According to PBE+D3(BJ), GaIn3N3Sb (Pmm2) (remark: doubtful: it includes the strain energy of another functional's geometry) has a formation energy of 0.10 eV per atom. According to HSE03, SnGeSi6 (Pm) (remark: doubtful: the step to a band edge, which was taken from another method's bands, may not hold here) has a computed minimum vertical band gap of 0.738 eV. According to DFT-PBEsol, HfZr2WCl12 (R-3m) has a formation energy of -1.47 eV per atom. At the HSE06+D3(BJ)-ATM level, Sr2TiSnO6 (Pmm2) (at 2.5 GPa) shows a computed electronic band gap of 3.81 eV. In the lab, Sn6Mn6Hf (P6/mmm) shows an ordered moment of 2.18 μB (powder, for Mn, 2 K, neutron diffraction). According to LAK, Sn6Mn6Hf (P6/mmm) has a DOS near E_F (about ±0.4 eV) of 0.666 states/eV per atom, a spin polarization near the Fermi level of -36.00 % and a highest spin moment of any atom of 3.446 μB. As measured, Cd0.5Ca0.5O (alloy, Fm-3m) has an optical gap of 2.83 eV. At the HSE06+SOC level, CaCdO2 (P4/mmm) shows a computed electronic band gap of 1.83 eV. At the DFT (LDA) level, SnSi3 (P3m1) (uniaxial strain ∥ [1-100]: +2.4%) shows a computed electronic band gap of 0.00 eV. Experiment gives Fe2MoB4 (Immm) a volume of 8.47 Å³/atom (diffraction). At the PET-OMat-S (machine-learned potential) level, Fe2MoB4 (Immm) shows a cell volume per atom of 8.3 A^3/atom. In experiments on unstrained KNbO3 (P4mm), the volume is 12.98 Å³/atom (diffraction). According to DFT (LDA), rhombohedral KNbO3 (R3m) (+2% biaxial strain in the (0001) plane) has a cell volume per atom of 12.7 A^3/atom. As measured, Al3Ta (I4/mmm) has a volume of 15.75 Å³/atom (293 K, diffraction). At the DFT (LDA) level, D022 Al3Ta (I4/mmm) shows a cell volume per atom of 15.1 A^3/atom. According to r2SCAN+rVV10, LuMg3 (Pm-3m) has an elastic stiffness constant C44 of 46.11 GPa and a Poisson's ratio (Voigt–Reuss–Hill average) of 0.353. According to DFT-PBEsol, ZnCa2As2 (I4/mmm) (remark: doubtful: the gap is so narrow that the bands may be crossed or inverted) has a computed minimum vertical band gap of 0.789 eV.